| compound | space group | system | theory | V/N [Å³/atom] | experiment |
|---|---|---|---|---|---|
| NaLa2TaO6 | P21/c | - | SG4 | 13.7 | - |
| Ta4Nb2C3 | P3m1 | - | PET-OMAD-S (machine-learned potential) | 13.7 | - |
| Fe2O3 | R-3c | - | HSE | 8.7 | volume = 10.06 Å³/atom (diffraction) |
| YGaH6 | R-3m | +2% biaxial strain in the (0001) plane | rVV10 | 9.0 | - |
| RbRhTe2 | R-3m | - | r²SCAN | 29.5 | - |
| Lu3YO | Pm-3m | at 0.5 GPa | PET-OMat-S (machine-learned potential) | 22.4 | - |
| CsKCd2SPo2 | Cm | biaxially strained by +3.6% in the (001) plane | r²SCAN | 38.9 | - |
| NaAgC2 | P-6m2 | - | HSE | 22.6 | - |